Calculated properties

Formula & Symmetry & Case & Method & Remark & Result & experiment \\
\hline
O5RbTa2 & Cmmm, orthorhombic & - & SevenNet-0 (machine-learned potential) & - & isotropic shear modulus μ (Hill approximation) 84.97 GPa; E_Hill 217.4 GPa; ω_max(Γ) of the simulation cell 483.0 cm⁻¹; Voigt-Reuss-Hill Poisson ratio ν_VRH 0.279; longitudinal sound speed in the polycrystalline material 5.770 km s⁻¹; speed of sound (shear waves, polycrystal) 3.194 km s⁻¹ & - \\
Co2TiV & Pmm2, orthorhombic & - & SevenNet-0 (machine-learned potential) & - & isotropic shear modulus μ (Hill approximation) 32.52 GPa; E_Hill 91.20 GPa; Voigt-Reuss-Hill Poisson ratio ν_VRH 0.402; longitudinal sound speed in the polycrystalline material 5.254 km s⁻¹; speed of sound (shear waves, polycrystal) 2.126 km s⁻¹; Debye temperature ΘD from the average sound velocity 308.8 K & - \\
HfO8Si2Sn & I-4m2, tetragonal & - & MACE-MPA-0 (machine-learned potential) & - & isotropic shear modulus μ (Hill approximation) 90.90 GPa; E_Hill 237.6 GPa; elastic tensor component C11 361.4 GPa; elastic tensor component C12 69.27 GPa; elastic tensor component C13 143.4 GPa; elastic tensor component C33 444.5 GPa & - \\
CaGeMoO6 & P312, trigonal & on the lattice of SrGeMoO6 & PET-MAD-S 1.6 (machine-learned potential) & - & isotropic shear modulus μ (Hill approximation) 38.23 GPa; E_Hill 99.52 GPa; elastic tensor component C11 207.6 GPa; elastic tensor component C12 102.3 GPa; elastic tensor component C13 28.84 GPa; elastic tensor component C33 99.95 GPa & - \\
Ga2NP & P-4m2, tetragonal & - & LDA & - & isotropic shear modulus μ (Hill approximation) 70.60 GPa; E_Hill 178.9 GPa; elastic tensor component C11 243.5 GPa; elastic tensor component C12 54.28 GPa; elastic tensor component C13 97.13 GPa & - \\
PtRhRu2 & P3m1, trigonal & - & SevenNet-0 (machine-learned potential) & - & isotropic shear modulus μ (Hill approximation) 51.33 GPa; E_Hill 144.5 GPa; elastic tensor component C11 346.8 GPa; elastic tensor component C12 247.3 GPa; elastic tensor component C13 203.8 GPa; elastic tensor component C33 354.2 GPa & - \\
BC8 carbon & - & - & PET-OMat-S (machine-learned potential) & - & isotropic shear modulus μ (Hill approximation) 528.9 GPa; E_Hill 1093 GPa; ΔE relative to R-3 -111.1 meV atom⁻¹; Voigt-Reuss-Hill Poisson ratio ν_VRH 0.033; Vickers hardness HV from an empirical formula 79.87 GPa; longitudinal sound speed in the polycrystalline material 17.59 km s⁻¹ & C (diamond, Fd-3m): shear modulus 535 GPa (Voigt-Reuss-Hill average), Young's modulus 1000 GPa (type IIa), Poisson's ratio 0.07 (CVD), Knoop hardness 103 GPa, longitudinal speed of sound 18.2 km/s (298 K) \\
cubic zinc telluride & - & - & r2SCAN & - & isotropic shear modulus μ (Hill approximation) 25.95 GPa; E_Hill 66.42 GPa; elastic tensor component C11 72.75 GPa; elastic tensor component C12 39.00 GPa; elastic tensor component C44 34.63 GPa & shear modulus 23.5 GPa, Young's modulus 61.3 GPa (bulk sample, nanoindentation), C11 71.5 GPa (cubic, single crystal, 298 K), C12 40.7 GPa (300 K), C44 31.1 GPa (cubic, single crystal, 298 K) \\
Ga4S2SeTe & P3m1, trigonal & - & PET-MAD-S 1.6+D3(BJ) (machine-learned potential) & - & isotropic shear modulus μ (Hill approximation) 20.28 GPa; E_Hill 50.51 GPa; elastic tensor component C11 96.37 GPa; elastic tensor component C12 25.39 GPa; elastic tensor component C13 11.05 GPa; elastic tensor component C33 40.60 GPa & - \\
Al2CHf4N & P-3m1, trigonal & - & PET-OMat-S (machine-learned potential) & - & isotropic shear modulus μ (Hill approximation) 94.49 GPa; E_Hill 231.9 GPa; elastic tensor component C11 264.1 GPa; elastic tensor component C12 66.81 GPa; elastic tensor component C13 90.93 GPa; elastic tensor component C33 249.1 GPa & - \\
SnSiC2 & R3m & - & PBE & - & isotropic shear modulus μ (Hill approximation) 114.6 GPa; E_Hill 276.6 GPa; elastic tensor component C11 324.3 GPa; elastic tensor component C12 79.45 GPa; elastic tensor component C13 57.36 GPa & - \\
HgMgTe5Zn3 & R3m, rhombohedral & - & PET-MAD-S 1.6 (machine-learned potential) & - & isotropic shear modulus μ (Hill approximation) 18.94 GPa; E_Hill 49.43 GPa; Voigt-Reuss-Hill Poisson ratio ν_VRH 0.305; longitudinal sound speed in the polycrystalline material 3.440 km s⁻¹; speed of sound (shear waves, polycrystal) 1.823 km s⁻¹; Debye temperature ΘD from the average sound velocity 193.4 K & - \\
TiTaCo3Al3 & Pmm2 & - & EAM (force field) & doubtful: it relaxed to a cell whose proportions differ from the given one's by over 8% & isotropic shear modulus μ (Hill approximation) 35.30 GPa; E_Hill 97.65 GPa; Voigt-Reuss-Hill Poisson ratio ν_VRH 0.383; longitudinal sound speed in the polycrystalline material 5.176 km s⁻¹; speed of sound (shear waves, polycrystal) 2.253 km s⁻¹; Debye temperature ΘD from the average sound velocity 310.5 K & - \\
C54 Al2Ru & - & - & PET-OMat-S (machine-learned potential) & - & isotropic shear modulus μ (Hill approximation) 91.73 GPa; E_Hill 232.0 GPa; Voigt-Reuss-Hill Poisson ratio ν_VRH 0.264; longitudinal sound speed in the polycrystalline material 6.856 km s⁻¹; speed of sound (shear waves, polycrystal) 3.881 km s⁻¹; Debye temperature ΘD from the average sound velocity 532.0 K & Debye temperature 520 K (orthorhombic TiSi2 type, ceramic, from elastic constants, ultrasonic pulse echo) \\
GeI3Tl & P21/m, monoclinic & - & PET-OMat-S (machine-learned potential) & - & isotropic shear modulus μ (Hill approximation) 2.69 GPa; E_Hill 7.29 GPa; Voigt-Reuss-Hill Poisson ratio ν_VRH 0.355; longitudinal sound speed in the polycrystalline material 1.520 km s⁻¹; speed of sound (shear waves, polycrystal) 0.721 km s⁻¹; Debye temperature ΘD from the average sound velocity 69.34 K & - \\
hexagonal cadmium selenide & - & - & r2SCAN & - & isotropic shear modulus μ (Hill approximation) 14.87 GPa; E_Hill 40.70 GPa; elastic tensor component C11 72.32 GPa; elastic tensor component C12 44.04 GPa; elastic tensor component C13 37.14 GPa & shear modulus 15.3 GPa, Young's modulus 42 GPa, C11 74 GPa (hexagonal, class 6mm), C12 45.16 GPa (hexagonal, single crystal, 298 K), C13 39.3 GPa (single crystal, 298 K) \\
KSScTe & R3m, rhombohedral & - & PET-OMat-S (machine-learned potential) & - & isotropic shear modulus μ (Hill approximation) 23.39 GPa; E_Hill 58.17 GPa; elastic tensor component C11 72.39 GPa; elastic tensor component C12 21.23 GPa; elastic tensor component C13 21.56 GPa; elastic tensor component C33 67.03 GPa & - \\
Al4AsSb3 & P3m1, trigonal & - & PBE & - & isotropic shear modulus μ (Hill approximation) 29.68 GPa; E_Hill 74.86 GPa; elastic tensor component C11 94.93 GPa; elastic tensor component C12 34.23 GPa; elastic tensor component C13 25.08 GPa & - \\
C3GeO8 & C2, monoclinic & - & SevenNet-l3i5+D3(BJ) (machine-learned potential) & - & isotropic shear modulus μ (Hill approximation) 66.81 GPa; E_Hill 159.0 GPa & - \\
Mg2CdZnO4 & Pm & - & MACE-MPA-0 (machine-learned potential) & - & isotropic shear modulus μ (Hill approximation) 33.69 GPa; E_Hill 91.02 GPa; Voigt-Reuss-Hill Poisson ratio ν_VRH 0.351; longitudinal sound speed in the polycrystalline material 5.688 km s⁻¹; speed of sound (shear waves, polycrystal) 2.727 km s⁻¹; Debye temperature ΘD from the average sound velocity 385.3 K & - \\
WC-type CrC & P-6m2 & - & MACE-MPA-0 (machine-learned potential) & - & isotropic shear modulus μ (Hill approximation) 125.5 GPa; E_Hill 329.2 GPa; elastic tensor component C11 465.1 GPa; elastic tensor component C12 223.2 GPa; elastic tensor component C13 164.1 GPa; elastic tensor component C33 588.6 GPa & - \\
BiGaPt6 & P4/mmm, tetragonal & - & PET-OMAD-S (machine-learned potential) & - & isotropic shear modulus μ (Hill approximation) 44.48 GPa; E_Hill 124.1 GPa; elastic tensor component C11 238.2 GPa; elastic tensor component C12 186.3 GPa; elastic tensor component C13 166.8 GPa; elastic tensor component C33 253.0 GPa & - \\
Pb2SSe & R-3m, rhombohedral & - & MACE-MPA-0 (machine-learned potential) & - & isotropic shear modulus μ (Hill approximation) 22.63 GPa; E_Hill 58.37 GPa; elastic tensor component C11 74.74 GPa; elastic tensor component C12 27.25 GPa; elastic tensor component C13 36.71 GPa; elastic tensor component C33 65.69 GPa & - \\
Sn5Ge4Pb & R3m & - & GFN1-xTB (tight binding) & - & isotropic shear modulus μ (Hill approximation) 17.32 GPa; E_Hill 46.91 GPa; elastic tensor component C11 73.18 GPa; elastic tensor component C12 41.19 GPa; elastic tensor component C13 40.79 GPa; elastic tensor component C33 92.09 GPa & - \\
Hf2Pd & I4/mmm & - & PET-OMat-S (machine-learned potential) & - & isotropic shear modulus μ (Hill approximation) 43.16 GPa; E_Hill 116.6 GPa; elastic tensor component C11 192.6 GPa; elastic tensor component C12 86.69 GPa; elastic tensor component C13 117.8 GPa; elastic tensor component C33 146.2 GPa & - \\
CdHg4S5 & I-4m2, tetragonal & - & PET-OMat-S (machine-learned potential) & - & isotropic shear modulus μ (Hill approximation) 17.22 GPa; E_Hill 46.24 GPa; elastic tensor component C11 78.47 GPa; elastic tensor component C12 25.79 GPa; elastic tensor component C13 42.54 GPa; elastic tensor component C33 61.29 GPa & - \\
HgMg2S3 & P63mc & - & MACE-MPA-0 (machine-learned potential) & - & isotropic shear modulus μ (Hill approximation) 17.25 GPa; E_Hill 46.75 GPa; elastic tensor component C11 78.55 GPa; elastic tensor component C12 46.08 GPa; elastic tensor component C13 36.02 GPa; elastic tensor component C33 90.84 GPa & - \\
InN2Sc & P4/mmm, tetragonal & - & PBEsol & - & isotropic shear modulus μ (Hill approximation) 120.9 GPa; E_Hill 300.5 GPa; elastic tensor component C11 382.5 GPa; elastic tensor component C12 82.72 GPa; elastic tensor component C13 127.6 GPa & - \\
SiC & P3m1 & - & GFN1-xTB (tight binding) & - & isotropic shear modulus μ (Hill approximation) 127.1 GPa; E_Hill 314.9 GPa; elastic tensor component C11 387.0 GPa; elastic tensor component C12 118.2 GPa; elastic tensor component C13 84.98 GPa; elastic tensor component C33 455.4 GPa & SiC (α, P63mc): shear modulus 197 GPa, Young's modulus 414 GPa (ceramic) \\
RuPtNi2Al4 & R-3m & - & SevenNet-0 (machine-learned potential) & - & isotropic shear modulus μ (Hill approximation) 32.08 GPa; E_Hill 90.80 GPa; elastic tensor component C11 242.8 GPa; elastic tensor component C12 155.6 GPa; elastic tensor component C13 138.7 GPa; elastic tensor component C33 254.5 GPa & - \\
Au2FeNi & P4/mmm, tetragonal & - & PET-OMat-S (machine-learned potential) & not the ground state & isotropic shear modulus μ (Hill approximation) 35.47 GPa; E_Hill 98.55 GPa; elastic tensor component C11 196.0 GPa; elastic tensor component C12 111.3 GPa; elastic tensor component C13 140.5 GPa; elastic tensor component C33 159.3 GPa & - \\
HfN2Ti & P3m1, trigonal & - & MACE-MPA-0 (machine-learned potential) & - & isotropic shear modulus μ (Hill approximation) 144.1 GPa; E_Hill 365.6 GPa; elastic tensor component C11 455.3 GPa; elastic tensor component C12 164.0 GPa; elastic tensor component C13 176.4 GPa; elastic tensor component C33 427.4 GPa & - \\